First-principles data

With DFT (PBEsol), we obtain for hexagonal LuFe<sub>6</sub>Ge<sub>3</sub>Si<sub>3</sub> [P-6m2] ([0001] axis strained uniaxially by +1.6%) an atomic volume of 13 Å³ per atom.
Calculations on trigonal As<sub>3</sub>Se<sub>2</sub>S [P-3m1] with DFT (LDA) yield an atomic volume of 20 Å³ per atom.
Calculations on orthorhombic WMoO<sub>6</sub> [Imma] (P = 2 GPa) with DFT (PBEsol) yield an atomic volume of 14 Å³ per atom.
With optB88-vdW, we obtain for wurtzite-derived MgGeN<sub>2</sub> an atomic volume of 12 Å³ per atom.
With DFT (PBE), we obtain for tetragonal CuCa<sub>2</sub>GaSe<sub>4</sub> [I-42m] an atomic volume of 29 Å³ per atom.
With DFT (PBEsol), we obtain for rhombohedral Li<sub>2</sub>TaNbO<sub>6</sub> [R3] ((0001)-plane biaxial strain: -1%) an atomic volume of 10 Å³ per atom.
Calculations on rhombohedral ScBiFe<sub>2</sub>O<sub>6</sub> [R3] with PET-OMat-S (machine-learned potential) yield an atomic volume of 12 Å³ per atom.
Measurements on NiAl (Pm-3m) find a volume of 11.96 Å³/atom (diffraction). With RPBE, we obtain for B2 NiAl [Pm-3m] an atomic volume of 12 Å³ per atom.
Calculations on tetragonal Ru<sub>2</sub>Cu [I4/mcm] with PET-OMat-S (machine-learned potential) yield an atomic volume of 13 Å³ per atom.
With PW91, we obtain for SnGeSi2O8 [P1] (-2.4% biaxial strain in the (001) plane) an atomic volume of 14 Å³ per atom.
With DFT (PBE), we obtain for tetragonal LiLaAg<sub>2</sub> [P4/mmm] ([110] axis strained uniaxially by -1.6%) an atomic volume of 24 Å³ per atom.
Calculations on trigonal TaW<sub>2</sub>Mo<sub>2</sub>C<sub>5</sub> [P3m1] (P3m1 site ordering, fraction of unlike pairs = 7%) with PET-MAD-S 1.6 (machine-learned potential) yield an atomic volume of 11 Å³ per atom.
Experiment gives SnO (P4/nmm) a volume of 17.46 Å³/atom (diffraction). Calculations on romarchite (SnO) with rev-vdW-DF2 yield an atomic volume of 18 Å³ per atom.
With DFT (PBEsol), we obtain for trigonal In<sub>3</sub>GaN<sub>3</sub>As [P3m1] an atomic volume of 17 Å³ per atom.
With PET-OMAD-S (machine-learned potential), we obtain for rhombohedral CdPbPSb [R3m] an atomic volume of 31 Å³ per atom.
Calculations on TaW3S8 [Pmm2] (+2% biaxial strain in the (010) plane) with r2SCAN+D3(BJ) yield an atomic volume of 19 Å³ per atom.
Calculations on K2AuInI6 [P4/mmm] with SevenNet-0 (machine-learned potential) yield an atomic volume of 42 Å³ per atom.
Calculations on Mg6SnS4Te3 [Immm] with PET-OMAD-S+D3(BJ) (machine-learned potential) yield an atomic volume of 21 Å³ per atom.
With rev-vdW-DF2, we obtain for monoclinic Pb<sub>4</sub>S<sub>2</sub>SeTe [Pm] an atomic volume of 30 Å³ per atom.
With DFT (PBEsol), we obtain for monoclinic Zn<sub>2</sub>Si<sub>2</sub>S<sub>3</sub>Te<sub>3</sub> [C2/m] an atomic volume of 22 Å³ per atom.
When LaTe (Fm-3m) is measured, the volume is 33.11 Å³/atom (diffraction). Calculations on rock-salt LaTe [Fm-3m] with CHGNet 0.3.0 (machine-learned potential) yield an atomic volume of 34 Å³ per atom.
Calculations on rhombohedral PbSn [R-3m] (R3m before relaxation) with PET-OMAD-S (machine-learned potential) (remark: doubtful: it relaxed to a cell whose proportions differ from the given one's by over 8%) yield an atomic volume of 30 Å³ per atom.
Calculations on tetragonal CSiO<sub>4</sub> [I4<sub>1</sub>md] ([110] axis strained uniaxially by +1.2%) with DFT (r2SCAN) yield an atomic volume of 9 Å³ per atom.
Calculations on monoclinic ScInSi<sub>2</sub>O<sub>7</sub> [C2] with DFT (PBE) yield an atomic volume of 12 Å³ per atom.
With DFT (PBE), we obtain for tetragonal HfV<sub>4</sub>N<sub>5</sub> [I4/mmm] (P = 3 GPa) an atomic volume of 9 Å³ per atom.
With revPBE, we obtain for tetragonal GeSb<sub>2</sub>Se<sub>4</sub> [I-4m2] (P = 2 GPa) an atomic volume of 27 Å³ per atom.
With PBE+D3(BJ), we obtain for hexagonal LaCl<sub>3</sub> [P6<sub>3</sub>/m] an atomic volume of 26 Å³ per atom.
As measured, NbO2 (I41/a) at ambient pressure has a volume of 11.72 Å³/atom (diffraction). With DFT (r2SCAN), we obtain for rutile NbO<sub>2</sub> [P4<sub>2</sub>/mnm] (P = 6 GPa) an atomic volume of 12 Å³ per atom.
Calculations on cubic SnSiO<sub>4</sub> [F-43m] with SevenNet-0+D3(BJ) (machine-learned potential) yield an atomic volume of 23 Å³ per atom.
Calculations on NbWMo3 [Fmm2] (+2% biaxial strain in the (001) plane) with DFT (PBEsol) yield an atomic volume of 16 Å³ per atom.
As measured, unstrained SrVO3 (Pm-3m) has a volume of 11.35 Å³/atom (diffraction). With SevenNet-0 (machine-learned potential), we obtain for cubic SrVO3 [Pm-3m] (-1.2% biaxial strain in the (110) plane) an atomic volume of 12 Å³ per atom.
With DFT (PBE), we obtain for orthorhombic Al<sub>3</sub>Ga<sub>3</sub>N<sub>4</sub>As<sub>2</sub> [Amm2] (P = 20 GPa) an atomic volume of 13 Å³ per atom.